tetragonal SnZnTi6 (P4/mmm, no. 123), -1% uniaxial strain along [001] by DFT (r2SCAN) => atomic volume 16.9 Å³ per atom
Ca2ZnNSb (P21/m) by DFT (r2SCAN) => atomic volume 21.9 Å³ per atom
monoclinic CdAsP (C2, no. 5) by DFT (LDA) => atomic volume 22.4 Å³ per atom
Rb2In2As2O (C2/m) by MACE-MPA-0 (machine-learned potential) => atomic volume 28.1 Å³ per atom
tetragonal Mo2Cr5 (I4/mmm, no. 139) by PET-OMat-S (machine-learned potential) => atomic volume 12.9 Å³ per atom
α-rhombohedral B, +0.8% biaxial strain in the (11-20) plane by hybrid DFT (HSE06) => atomic volume 7.2 Å³ per atom; vs measured: unstrained B (R-3m): volume 7.32 Å³/atom (diffraction)
orthorhombic PbSiGe2 (Pmm2, no. 25), +1.5% biaxial strain in the (001) plane by DFT (r2SCAN) => atomic volume 26.6 Å³ per atom
triclinic C18H12F4 (P-1, no. 2), -2% uniaxial strain along [010] by r2SCAN+D3(BJ) => atomic volume 9.9 Å³ per atom; vs measured: unstrained C18H12F4 (P-1): volume 10.41 Å³/atom (183 K, diffraction)
tetragonal Zn4Cu3Ag (P4/mmm, no. 123) by PET-OMat-S (machine-learned potential) => atomic volume 13.8 Å³ per atom
monoclinic RhSeSO8 (Cm, no. 8) by rev-vdW-DF2 => atomic volume 13.7 Å³ per atom
cubic Cu3La3Sb4 (I-43d, no. 220) by vdW-DF2 => atomic volume 26.9 Å³ per atom
hexagonal KRb2As (P63/mmc, no. 194), -0.5% biaxial strain in the (0001) plane by DFT (r2SCAN) => atomic volume 40.4 Å³ per atom
hexagonal MgS (P63mc, no. 186) by DFT-PBEsol => atomic volume 22.5 Å³ per atom; vs measured: MgS (Fm-3m): volume 17.61 Å³/atom (diffraction)
ZrTi2GeO8 (Cm), at 2.5 GPa by DFT (r2SCAN) => atomic volume 11.8 Å³ per atom
orthorhombic W2NbGe2Si4 (Fmm2, no. 42) by PET-OMat-S (machine-learned potential) => atomic volume 14.6 Å³ per atom
orthorhombic SnAl2GaCoSc3Ge (Ima2, no. 46) by hybrid DFT (HSE06) => atomic volume 17.8 Å³ per atom